scandium oxide (P-3m1) was studied in DFT-PBEsol, where its conduction-band effective mass equals 0.90 m₀. Within revPBE, cubic zirconium oxysulfide is found to have a hole effective mass (harmonic mean over directions) of 0.649 m₀. Os (P63/mmc) (at 6 GPa) was studied in DFT-PBE, where its lattice parameter along the a axis equals 2.740 Å, its cell length c equals 4.328 Å, its density ρ equals 22.45 g/cc, its avg. NN distance rNN equals 2.681 Å, its smallest first-neighbour distance of osmium equals 2.681 Å and its longest Os bond length in the first coordination shell equals 2.740 Å. As measured, Os (hcp, P63/mmc) at ambient pressure has a density of 22.59 g/cm³. As measured, Os (hexagonal, P63/mmc) at ambient pressure has a = 2.73, c = 4.32 Å. Mg3Cd3SeTe5 (P3m1) (shear strain of +1.5% between the [11-20] and [1-100] directions) was studied in HSE06@PBE, where its computed electronic band gap equals 1.8 eV. zinc-blende indium phosphide (F-43m) ([110] axis strained uniaxially by -1.5%) was studied in GW (G0W0 from LDA), where its computed Eg (direct) equals 1.193 eV. As measured, unstrained InP (F-43m) has a band gap of 1.3 eV (300 K). Within GLLB-SC, ordered Ge1.5Si1.5N4 (Pm) is found to have a computed electronic band gap of 5.2 eV. Within DFT-PBEsol, YFe3GaBi (P-6m2) (-1.5% uniaxial strain along [1-100]) is found to have a DOS within ~0.4 eV of EF of 0.655 states/eV per atom, a maximum local spin moment of 2.061 Bohr magnetons, a strain energy of 2.034 meV atom⁻¹ and a uniaxial normal stress (compression negative) of -2.438 GPa. Within DFT-PBEsol, Sn2SiGeO8 (Pmmm) (-0.5% biaxial strain in the (001) plane) is found to have a lattice parameter along the a axis of 2.991 Å, a unit-cell edge length b of 6.382 Å, a cell length c of 6.548 Å, a density ρ of 6.192 g/cc, an avg. NN distance rNN of 1.900 Å and a smallest first-neighbour distance of tin of 1.976 Å. ordered Ge0.5Si0.5O2 (F-43m) was studied in DFT-HSE06, where its computed electronic band gap equals 6.0 eV. An atomically thin sheet of BiSbTe3 (in-plane εxx = εyy = +1.5%) was studied in PBE+D3(BJ), where its strain energy equals 3.167 meV atom⁻¹ and its mean normal membrane stress (tension positive) equals 1.055 N/m. Within DFT-PBE, ordered Ga0.5Al0.5N (P3m1) is found to have a lattice parameter along the a axis of 3.172 Å, a cell length c of 20.56 Å, a density ρ of 4.624 g/cc and an avg. NN distance rNN of 1.923 Å. Within DFT (LDA), WO3 (Pm-3m) is found to have a GH of 136.0 GPa, a Hill-averaged Young's modulus of 347.7 GPa, a C11 of 678.3 GPa, a C12 of 52.03 GPa and a C44 of 71.76 GPa. Within r2SCAN+rVV10, BaGeF2I2 (R-3m) is found to have a computed Eg (direct) of 1.833 eV. MgSiAs2 (P3m1) was studied in MACE-MPA-0 (machine-learned potential), where its K0 equals 44 GPa. Ag2Cu3Cl4Br (R3m) was studied in DFT-PBE, where its computed Eg (direct) equals 0.150 eV. Within DFT-PBE, intermetallic PtCuGa (F-43m) (with the lattice vectors of PtCuAl) is found to have a DOS within ~0.2 eV of EF of 0.429 states/eV per atom and a mean magnitude of the group velocity on the Fermi surface of 8.890 10⁵ m/s. Within rigid-ion Morse (force field), magnesium manganese zinc oxide (Mg3MnZn2O6) (P3m1) (P3m1 ordering, 12% unlike pairs) is found to have a configurational energy relative to the ordered P3m1 structure containing 25% unlike pairs of -0.008 meV atom⁻¹. Within GFN1-xTB (tight binding), tungsten triselenide (P4/ncc) (remark: doubtful: it relaxed to a cell whose proportions differ from the given one's by over 8%) is found to have a hole effective mass (harmonic mean over directions) of 1.568 m₀ and a relative energy E_rel (reference: P-421m structure) of -242.1 meV atom⁻¹. AlB2-type tungsten diboride was studied in BLYP, where its cell volume per atom equals 9 Å³ per atom. Experimentally, it has a volume of 8.03 Å³/atom (diffraction). Within HSE06@PBE, ordered CsAuBr2.5Cl0.5 (Fmm2) ((001) in-plane biaxial strain of -3%) (remark: doubtful: the step to a band edge, which was taken from another method's bands, may not hold here) is found to have a computed Eg (direct) of 0.844 eV. Within PET-OMAD-S (machine-learned potential), TiSi2TaC4 (P3m1) ((11-20) in-plane biaxial strain of +0.8%) is found to have a strain energy of 1.871 meV atom⁻¹ and a mean in-plane stress σ∥ (positive = tensile) of 3.107 GPa. Within DFT-PBEsol, marcasite-type ruthenium diarsenide (under an applied pressure of 8 GPa) is found to have a cell volume per atom of 16 Å³ per atom. In the lab, RuAs2 (Pnnm) at ambient pressure shows a volume of 16.61 Å³/atom (diffraction). Within DFT-r2SCAN, ordered Mg0.25Zn0.25Cd0.5O (Cmc21) is found to have a lattice parameter along the a axis of 6.778 Å, a unit-cell edge length b of 12.02 Å, a cell length c of 5.485 Å, a density ρ of 5.625 g/cc, an avg. NN distance rNN of 2.025 Å and a smallest first-neighbour distance of oxygen of 1.953 Å. Sn3SSeTe (I4mm) ((100) in-plane biaxial strain of -1%) was studied in DFT-PBEsol, where its strain energy equals 1.239 meV atom⁻¹ and its mean in-plane stress σ∥ (positive = tensile) equals -0.735 GPa.